Simulation summary

With DFT-HSE06, we obtain for a substitutional niobium impurity at the bismuth site in tetragonal scheelite VBiO4 (1-in-4 replacement) (remark: doubtful: it includes the strain energy of another functional's geometry) a substitution energy of -2.9 eV.
Calculations on a neutral cobalt vacancy in Al4CoRhRu2 (R-3m) (32-site supercell) with DFT-PBEsol yield an electronic DOS in a window of about ±0.4 eV centered on the Fermi energy of 0.504 states/eV per atom.
Calculations on a neutral selenium-on-lead antisite (site 3 of 4) in SnPb4Se4Te (Cm) (30-site supercell) with DFT-HSE06 yield a calculated max. energy gap near EF of 0.299 eV, a calculated gap between the highest occupied and lowest unoccupied levels of 0.284 eV, a net spin magnetic moment per cell of 2 μ_B and a highest spin magnetic moment among all atomic sites of 0.635 μ_B. As measured, undoped SnPb4Se4Te (alloy, Fm-3m) has a band gap of 0.14 eV (300 K, handbook value).
Calculations on a neutral copper vacancy (12-fold site) in Zn2Cu7 (P-62m) (27-site supercell) with DFT (LDA) yield an electronic DOS in a window of about ±0.4 eV centered on the Fermi energy of 0.286 states/eV per atom.
With DFT-PBEsol, we obtain for a neutral thallium-on-aluminum antisite in AlTl2NaF6 (Fm-3m) (40-site supercell, all Δμ = 0 relative to the elemental phases) an E_form of 8.0 eV.
With AM05, we obtain for InHgTlCl6 (P312) a calculated max. energy gap near EF of 2.740 eV and a calculated gap between the highest occupied and lowest unoccupied levels of 2.740 eV.
With DFT (LDA), we obtain for the (100) W3Ta4Ti4 surface (C2/m) (thickness t = 14.4 Å) (remark: doubtful: it includes the strain energy of another functional's geometry) a surface energy of 2.5 J m⁻².
Calculations on a neutral strontium vacancy (10-fold site) in AlSr3O4H (I4/mcm) (36-site supercell, all Δμ = 0 relative to the elemental phases) with rVV10 (remark: doubtful: it includes the strain energy of another functional's geometry) yield an E_form of 8.0 eV.
Calculations on La3Pd2Pt2Ga4 (Immm) with DFT-r2SCAN yield a formation energy per atom of -1.0 eV per atom.
With optPBE-vdW, we obtain for Cd4At7Cl (P1) an effective mass of electrons of 0.20 m_0.
Calculations on a substitutional selenium impurity at the tellurium site (next to 2 Bi, 3 K and 1 Sc) in BiScK2Te4 (P2/m) (1-in-16 replacement) with r2SCAN+SOC (remark: doubtful: it includes the strain energy of another functional's geometry) yield a substitution energy of -0.5 eV.
With DFT-PBEsol, we obtain for a neutral Mn vacancy in MgMnRh2 (P4/mmm) (32-atom cell, from the pure elements) an E_form of 2.4 eV.
With r2SCAN+rVV10, we obtain for Co4ZrMg (F-43m) an electronic DOS in a window of about ±0.4 eV centered on the Fermi energy of 0.906 states/eV per atom, a spin polarization ratio near the Fermi energy of -48.41 % and a highest spin magnetic moment among all atomic sites of 1.649 μ_B.
Calculations on a neutral rubidium vacancy (7-fold site) in MnRbO2 (P-1) (24-site supercell, all Δμ = 0 relative to the elemental phases) with r2SCAN+rVV10 (remark: not the ground state) yield an E_form of 2.4 eV.
Calculations on the (001) Cu3Ni surface (Pmmn) (thickness t = 8.6 Å) with r2SCAN+rVV10 yield an electronic DOS in a window of about ±0.2 eV centered on the Fermi energy of 0.441 states/eV per atom.
With DFT-PBEsol, we obtain for a substitutional antimony impurity at the tin site in SnIr2Ba2Si (P4mm) (1-in-4 replacement) an electronic DOS in a window of about ±0.4 eV centered on the Fermi energy of 0.606 states/eV per atom.